DFT results

At the HISS level, the orthorhombic BaCoO3 (100) surface in Cmcm (8.5 Å film) shows an E_vac − E_VBM of 6.99 eV.
At the PBEsol level, the (100) surface of Pt2Ni2Cu5Al in C2 (8.4 Å film) shows a surface energy σ of 1.74 J m⁻².
At the r2SCAN level, the orthorhombic NiSiW (001) surface in Pnma (6.9 Å film) shows a ⟨dNN⟩ of 2.338 Å, a film thickness (nucleus to nucleus) of 5.787 Å and a shortest interatomic contact of 2.241 Å.
At the PBEsol level, Zr_Hf^{×} in rhombohedral Hf3N8TiZr3 in R-3m (30-atom cell) shows a density of states within about 0.4 eV of the Fermi energy of 0.239 states/eV per atom.
At the PBEsol level, Ir_Ge in hexagonal CoGeMn in P63/mmc (1 in 12) shows a density of states within about 0.4 eV of the Fermi energy of 0.876 states/eV per atom, a spin polarisation near the Fermi level of 0.56 %, a total spin moment ms of the cell of 30.16 μ_B and a maximum atom-resolved spin moment of 2.594 μ_B.
According to BLYP, orthorhombic Hg3Se2Te in Cmc21 has a mean atomic volume of 35.7 Å³ per atom.
At the HISS level, layered LiO2Rh shows a calculated widest gap in the density of states around EF of 4.471 eV and a calculated occupied-unoccupied gap of 4.471 eV.
According to r2SCAN, the monoclinic C5Ta4W (100) surface in C2/m (18.0 Å film) has a work function of 4.28 eV.
According to BLYP+D3, a nanosheet of kermesite (OS2Sb2) (1 layer) has a calculated smallest direct gap of 1.939 eV.
At the r2SCAN level, orthorhombic Al4AsCu2PSe4 in C222 shows a calculated Eg of 1.23 eV.
According to PBEsol, the hexagonal FeGa3Sc3Sn2 (10-10) surface in P-62m (12.0 Å film) has a density of states within about 0.2 eV of the Fermi energy of 0.602 states/eV per atom.
According to PBEsol+DMFT, the tetragonal GaGeMn (001) surface in I4/mmm (5.7 Å film) has a max. long-lived d moment (PM state) of 2.449 μ_B and a largest equal-time local magnetic moment of any d shell of 2.925 μ_B.
According to rev-vdW-DF2, Ag_Te^{×} (site 1 of 2) in tetragonal AgLa5Te8 in I-4 (28-atom cell, from the pure elements) (remark: doubtful: it includes the strain energy of another functional's geometry) has an E_form of 2.45 eV.
According to r2SCAN, Au_Pd in tetragonal GeNiPd in P4/nmm (12.5% Au) has an a of 3.643 Å, a lattice constant c of 6.182 Å, a mean distance between the dopant and its 13 nearest neighbours of 2.873 Å and a relative variation of the volume per atom of 1.362 %.
According to r2SCAN, Pt_i^{×} in rhombohedral Al2LaMgPt4 in R-3m (32-atom cell) has a largest displacement magnitude among host-lattice atoms of 0.376 Å.
At the HISS level, hexagonal C2InNb4Ni in P-6m2 shows a density of states within about 0.4 eV of the Fermi energy of 0.334 states/eV per atom.
According to PBEsol, Zn substituting for Cu in YCu3Se3 in R-3 (1 in 12) has a substitution energy of 0.91 eV.
According to r²SCAN+rVV10, a sheet of ScGeBiTe4 in R3m (1 layer) has a calculated Eg of 1.04 eV.
According to HSE06, Zr_Ti in triclinic MnSe4TiV in P1 (1 in 4) has a substitution energy of -0.74 eV.
At the PBEsol level, cubic ordered In0.75Ga0.25Se in Pm-3m (remark: doubtful) shows an elastic Debye temperature θD of 223.7 K.
At the LDA level, a neutral Ir vacancy in LiTaIrAl in F-43m (32-atom cell) (remark: doubtful) shows a total spin moment ms of the cell of 0.002 μ_B and a maximum atom-resolved spin moment of 0.000 μ_B.
At the PBEsol+DMFT level, Mg_Mn in trigonal CInMnMo in P-3m1 (1 in 8) shows a max. long-lived d moment (PM state) of 2.123 μ_B and a largest equal-time local magnetic moment of any d shell of 2.706 μ_B.
At the PBEsol level, Pt shows a mean atomic volume of 15.0 Å³ per atom. Experimentally, Pt (Fm-3m) has a volume of 15.08 Å³/atom (diffraction).
At the HSE06 level, V_Hf^{×} in tetragonal Hf2NTaTi in P4/mmm (40-atom cell) shows a density of states within about 0.4 eV of the Fermi energy of 0.564 states/eV per atom.